DFT results

Q: What does HSE12 give for Mg₂Pd₄Sn₃ (space group C2/m, monoclinic)?
A: The calculated band gap is 0.00 eV.

Task: estimate the optB88-vdW result for the (110) surface plane of Pt₂ScY (space group Fm3̄m, cubic) (slab thickness = 4.8 Å) (remark: doubtful: it includes the strain energy of another functional's geometry).
Answer: surface energy σ 1.19 J m⁻²

Experimentally, CaTiF6 (R-3m) has a volume of 16.99 Å³/atom (diffraction).
Q: What does LDA give for CaTiF6 (space group C2/m)?
A: The mean atomic volume is 16.8 A^3/atom.

Q: What does HISS give for the (001) surface plane of B₄Co₄La (space group P4₂/n, tetragonal) (slab thickness = 3.8 Å)?
A: The density of states N(E) averaged over approximately EF ± 0.2 eV is 0.353 states/eV per atom.